DFT results

Hf1 O2(100) surface (space group Pca2_1), 10.4 Å thick film | PBE | calculated bandgap: 4.11 eV [experimental value: bulk Hf1 O2 (phase not stated): band gap = 5.6 eV]
hexagonal Na3Sb (space group P63/mmc) | WC | calculated bandgap: 0.45 eV [experimental value: band gap = 1.1 eV (hexagonal, n-type photocathode)]
Ge1 O4 Si1(100) surface (space group Pmn2_1), 7.0 Å thick film | revPBE+D3(BJ) | calculated bandgap: 0.97 eV
C1 In2 O1(11-20) surface (space group R3m), 7.4 Å thick film | WC (remark: doubtful: the gap is so narrow that the bands may be crossed or inverted) | calculated bandgap: 0.10 eV
Ba2 N1(11-20) surface (space group R-3m), 5.9 Å thick film | AM05 | calculated bandgap: 0.00 eV [experimental value: bulk Ba2 N1 (R-3m): band gap = 0 eV (metallic, no gap)]
SrB6 (space group Pm-3m) | PBEsol+D3 | calculated bandgap: 0.00 eV [experimental value: band gap = 1.15 eV (cubic hexaboride, single crystal, ARPES)]
Ag1 K3 O8 Se2 (space group P-3m1) | HSEsol | calculated bandgap: 3.74 eV
CsAuBr3 perovskite (space group I4/mmm) | HSE06@PBE | calculated bandgap: 1.16 eV [experimental value: optical gap = 1.6 eV (distorted perovskite, optical reflectivity)]
wurtzite ZnS(10-10) surface (space group P6_3mc), 13.3 Å thick film | PBE | calculated bandgap: 2.18 eV [experimental value: bulk ZnS (2H, P63mc): band gap = 3.91 eV (2 K, gap at Gamma)]
Pb5S4Se (space group C2/m), (100) surface, 12.3 Å film | revTPSS | calculated bandgap: 1.08 eV
Pb1 Se5 Sn4(110) surface (space group I4/mmm), 12.0 Å thick film | HSE03 | calculated bandgap: 0.91 eV
B1 Co1 Fe1(110) surface (space group Fmmm), 5.3 Å thick film | r2SCAN | calculated bandgap: 0.00 eV
cerussite (PbCO3) (space group Pnma), (010)-oriented surface, 7.9 Å thick film | SCAN | calculated bandgap: 3.91 eV [experimental value: bulk PbCO3 (Pnma): band gap = 4.4 eV]
monoclinic InSe (space group C2/m), sheet, 1 layer | HSE06@PBE | calculated bandgap: 2.37 eV [experimental value: InSe (layered, R3m): optical gap = 1.73 eV (few layers, 3 layers, 8 K, photoluminescence)]
tetragonal rutile SnO2(100) surface, 9.7 Å thick film | PBE | calculated bandgap: 1.44 eV [experimental value: SnO2 (P42/mnm): band gap = 3.7 eV (n-type)]
Ta1 Ti1(110) surface (space group Pm-3m), 11.6 Å thick film | PBE | calculated bandgap: 0.00 eV